TiSiC2 (P3m1) was studied in SevenNet-0 (machine-learned potential), where its modulus of rigidity (Hill average) equals 66.50 GPa, its Young's modulus (Voigt–Reuss–Hill average) equals 178.6 GPa, its elastic stiffness c11 equals 310.2 GPa, its elastic stiffness c12 equals 149.7 GPa, its elastic stiffness c13 equals 132.6 GPa and its elastic stiffness c33 equals 263.4 GPa.

Within PET-OMat-S (machine-learned potential), Cr3MnGaIn (P4mm) is found to have a modulus of rigidity (Hill average) of 74.71 GPa, a Young's modulus (Voigt–Reuss–Hill average) of 188.3 GPa, an elastic stiffness c11 of 244.1 GPa, an elastic stiffness c12 of 94.21 GPa, an elastic stiffness c13 of 98.61 GPa and an elastic stiffness c33 of 145.0 GPa.

Within PET-OMAD-S (machine-learned potential), B2 AuZn (Pm-3m) is found to have a modulus of rigidity (Hill average) of 20.46 GPa, a Young's modulus (Voigt–Reuss–Hill average) of 58.32 GPa, an elastic stiffness c11 of 135.3 GPa, an elastic stiffness c12 of 127.6 GPa, an elastic stiffness c44 of 51.18 GPa and a Poisson's ratio νH in the Hill approximation of 0.425. In experiments on it, the C11 is 141.8 GPa (single crystal, ultrasonic pulse echo), the C12 is 133.9 GPa (single crystal, experiment) and the C44 is 54.52 GPa (single crystal, ultrasonic pulse echo).

Within PET-OMat-S (machine-learned potential), Rh5Ni (P-6m2) is found to have a modulus of rigidity (Hill average) of 83.72 GPa, a Young's modulus (Voigt–Reuss–Hill average) of 223.8 GPa, an elastic stiffness c11 of 379.0 GPa, an elastic stiffness c12 of 155.8 GPa, an elastic stiffness c13 of 151.6 GPa and an elastic stiffness c33 of 375.2 GPa.